Computed values

## GdTlTe2 (R-3m), (11-20)-oriented surface, 8.8 Å thick
r2SCAN meta-GGA results
calculated band gap: 1.42 eV

## ordered Hg0.2Zn0.8S0.4Te0.6 (R3m), (11-20)-oriented surface, 4.1 Å thick
r2SCAN meta-GGA results
calculated band gap: 2.59 eV

## CuP2 (P21/c), (001)-oriented surface, 13.7 Å thick
HSE06+D3(BJ) results
calculated band gap: 0.42 eV
measured: bulk CuP2 (P21/c): band gap 1.55 eV (optical absorption edge at room temperature)

## Ba4SbS2 (Cmcm)
DFT (PBEsol) results
calculated band gap: 0.00 eV

## CaCuAs (P-62m)
HSE06 hybrid DFT results
calculated band gap: 0.32 eV

## Ta4Nb (I4/m)
rev-vdW-DF2 results
calculated band gap: 0.00 eV

## Ti2AlC (R3m), (11-20) surface, 9.1 Å film
HISS results
calculated band gap: 0.00 eV
measured: bulk Ti2AlC (MAX phase, P63/mmc): band gap 0 eV (a metal, no gap)

## PtSSe (R-3m)
HSE06+D3 results
calculated band gap: 0.89 eV

## CaCo2Sn2 (I4/mmm), (101)-oriented surface, 3.9 Å thick
BEEF-vdW results
calculated band gap: 0.00 eV

## Zr4AuIn3 (P4/mmm), (110) surface, 6.6 Å film
DFT (PBEsol) results
calculated band gap: 0.00 eV

## Pt5PdCu6 (P2/m), (001) surface, 19.5 Å film
DFT-LDA results
calculated band gap: 0.00 eV

## chalcopyrite-type BeSiP2
DFT (PBEsol) results
calculated band gap: 1.02 eV

## CoNi2Ga3 (P4/mmm), (101)-oriented surface, 10.7 Å thick
HSE06 hybrid DFT results
calculated band gap: 0.00 eV

## SrPt3Si2 (P63/mmc)
SCAN+rVV10 results
calculated band gap: 0.00 eV

## cubic BAs
GW (G0W0@PBE) results
calculated band gap: 1.79 eV
measured: band gap 1.8 eV (approximate value)

## InCu3O2 (Cmce), (110)-oriented surface, 9.2 Å thick
HSEsol results
calculated band gap: 1.07 eV